Relaxed structures from a DFT study of In on Nb's site in LiNbO3 (R3c)

They can include metastable forms and reference structures, such as a clean host or a free molecule. Learned potentials proposed many of the starting structures, and made any amorphous part.

A periodic cell (InLi16Nb15O48, charge +1, atomic moments summing to 0.9 μB), relaxed in r2SCAN with forces of up to 0.19 eV/Å left:
80
Lattice="-5.1376 -8.8986 0 -10.2753 0 0 -5.1376 -2.9662 -9.2559" pbc="T T T"
Li -10.348 -11.831 -9.2
Nb -10.28 -5.896 -8.565
Nb -18.015 -10.369 -8.539
Nb -12.869 -10.359 -8.543
Nb -15.411 -5.943 -8.548
O -14.594 -4.459 -7.759
O -14.536 -10.56 -7.657
O -12.144 -8.844 -7.667
O -14.395 -7.318 -7.693
O -9.259 -7.281 -7.715
O -9.587 -4.378 -7.698
O -11.862 -2.842 -7.697
O -6.737 -2.817 -7.668
O -9.371 -10.463 -7.609
O -17.254 -8.839 -7.647
O -11.921 -6.123 -7.634
O -6.791 -6.128 -7.63
Li -10.284 -8.798 -7.079
Li -7.682 -4.421 -7.081
Li -15.366 -8.915 -6.953
Li -12.811 -4.454 -6.904
Nb -7.716 -7.552 -6.305
Nb -12.87 -7.413 -6.261
In -5.104 -3.106 -6.332
Nb -10.32 -2.968 -6.246
O -8.776 -8.854 -5.385
O -13.918 -8.76 -5.399
O -8.579 -6.029 -5.356
O -6.253 -4.558 -5.39
O -11.265 -4.364 -5.39
O -8.637 -3.203 -5.372
O -16.092 -10.339 -5.324
O -11.199 -7.819 -5.349
O -16.377 -7.6 -5.301
O -13.496 -5.916 -5.329
O -13.614 -3.146 -5.286
Li -13.258 -10.394 -4.763
Li -10.449 -5.964 -4.635
Li -15.378 -5.927 -4.604
Li -2.591 -1.5 -4.597
O -6.163 -1.998 -4.497
Nb -7.755 -4.746 -4.198
Nb -15.428 -8.851 -3.915
Nb -12.863 -4.343 -3.938
Nb -10.239 -8.808 -3.81
O -6.716 -2.707 -3.495
O -11.766 -5.773 -3.088
O -9.179 -1.343 -3.098
O -6.798 -9.057 -3.011
O -14.721 -7.348 -3.029
O -9.506 -7.329 -3.006
O -6.723 -5.803 -3.004
O -9.302 -4.571 -3.012
O -4.241 -4.626 -3.032
O -12.111 -2.885 -2.984
O -4.112 -1.338 -3.026
O -11.904 -8.951 -2.905
Li -12.803 -7.254 -2.322
Li -10.184 -2.954 -2.348
Li -7.679 -7.383 -2.194
Li -4.956 -2.953 -2.187
Nb -5.151 -5.904 -1.597
Nb -10.291 -5.84 -1.621
Nb -2.527 -1.46 -1.582
Nb -7.748 -1.342 -1.573
O -5.832 -4.345 -0.76
O -8.651 -2.828 -0.821
O -6.048 -1.662 -0.76
O -13.616 -8.806 -0.664
O -8.391 -8.825 -0.726
O -6.132 -7.276 -0.726
O -11.289 -7.222 -0.734
O -13.748 -6.092 -0.706
O -8.613 -6.102 -0.718
O -10.979 -4.332 -0.732
O -3.557 -2.822 -0.734
O -11.146 -1.621 -0.681
Li -7.714 -4.438 -0.067
Li -10.283 -8.837 -0.019
Li -2.587 -4.412 -0.038

A periodic cell (InLi16Nb15O48, charge +1, atomic moments summing to 0.9 μB), relaxed in r2SCAN with forces of up to 0.31 eV/Å left:
80
Lattice="-5.1376 -8.8986 0 -10.2753 0 0 -5.1376 -2.9662 -9.2559" pbc="T T T"
Li -20.491 -11.821 -9.192
Nb -12.853 -10.377 -8.551
Nb -10.24 -5.939 -8.563
Nb -17.949 -10.367 -8.544
Nb -15.383 -5.906 -8.538
O -6.836 -2.929 -7.761
O -14.555 -10.569 -7.693
O -9.344 -10.55 -7.666
O -17.285 -8.827 -7.654
O -9.268 -7.301 -7.691
O -11.95 -6.14 -7.712
O -6.802 -6.106 -7.696
O -11.864 -2.857 -7.663
O -12.185 -8.849 -7.636
O -14.436 -7.332 -7.647
O -14.652 -4.442 -7.611
O -9.617 -4.409 -7.632
Li -10.264 -8.925 -7.079
Li -12.753 -4.496 -7.076
Li -15.443 -8.928 -6.952
Li -7.725 -4.477 -6.906
Nb -12.956 -7.339 -6.3
Nb -10.259 -2.941 -6.261
In -5.278 -2.916 -6.339
Nb -7.685 -7.377 -6.247
O -16.045 -10.263 -5.395
O -11.106 -10.099 -5.403
O -8.726 -8.725 -5.367
O -11.203 -7.36 -5.355
O -8.41 -5.859 -5.386
O -13.552 -5.766 -5.385
O -11.443 -4.193 -5.35
O -13.81 -8.716 -5.308
O -16.321 -7.588 -5.319
O -6.181 -4.422 -5.283
O -8.646 -3.151 -5.327
Li -17.802 -10.057 -4.743
Li -5.137 -5.912 -4.598
Li -10.221 -5.777 -4.632
Li -7.726 -1.513 -4.615
O -3.788 -2.569 -4.528
Nb -10.503 -8.718 -4.196
Nb -15.37 -8.905 -3.911
Nb -7.607 -4.482 -3.931
Nb -12.781 -4.519 -3.812
O -4.156 -1.755 -3.503
O -6.855 -9.175 -3.097
O -9.392 -4.713 -3.09
O -11.93 -9.074 -3.001
O -14.721 -7.383 -3.01
O -9.586 -7.446 -3.022
O -11.865 -5.893 -3.006
O -6.72 -5.865 -2.983
O -4.233 -4.676 -3.022
O -7.016 -2.917 -3.024
O -9.269 -1.372 -3.034
O -12.081 -2.997 -2.914
Li -7.739 -7.494 -2.348
Li -10.162 -3.074 -2.321
Li -12.828 -7.452 -2.2
Li -5.19 -3.119 -2.206
Nb -10.193 -5.97 -1.624
Nb -5.14 -5.978 -1.584
Nb -7.678 -1.483 -1.595
Nb -2.433 -1.509 -1.565
O -8.408 -8.887 -0.823
O -3.552 -2.836 -0.764
O -5.986 -1.677 -0.754
O -13.507 -8.853 -0.718
O -11.25 -7.289 -0.719
O -6.109 -7.336 -0.689
O -13.725 -6.126 -0.719
O -8.54 -6.131 -0.729
O -10.888 -4.409 -0.734
O -5.803 -4.41 -0.726
O -8.681 -2.851 -0.713
O -11.095 -1.604 -0.668
Li -10.267 -8.899 -0.056
Li -12.789 -4.472 -0.024
Li -7.667 -4.458 -0.034
